DFT results

formula	symmetry	system	method	result	measured
Sr₃ZnSb₃	P-1, no. 2	spin-unpolarized	DFT-r2SCAN	formation energy -1.0 eV atom⁻¹	-
Mo2O3	Pbca	-	r2SCAN+U	volume per atom 12 Å^3/atom	-
RbNbO3	P-1	-	DFT-r2SCAN	volume per atom 17 Å^3/atom	volume = 17.27 Å³/atom (diffraction)
Sr5CaRu3H18	I-4m2	-	DFT-HSE06	computed VBM–CBM gap 3.6 eV	-
Ni12Ga7GeAs4	P-6m2	(0001) surface, no spin	DFT-r2SCAN	E_surf 1.2 J/m²	-
RbCuCoO₂	Pbcn, no. 60	-	r2SCAN+U	volume per atom 18 Å^3/atom	-
BN	F-43m, no. 216	-	DFT-r2SCAN	shear modulus G 403 GPa; Young's modulus of elasticity 901 GPa	shear modulus = 399 GPa (zincblende, single crystal, Brillouin scattering), Young's modulus = 900 GPa (cubic, polycrystal, sintered)
ScNbN₂	P6₃/mmc, no. 194	-	AFQMC on cohesion (against r2SCAN)	cohesive energy correction ΔE_coh from AFQMC 0.21 eV atom⁻¹	-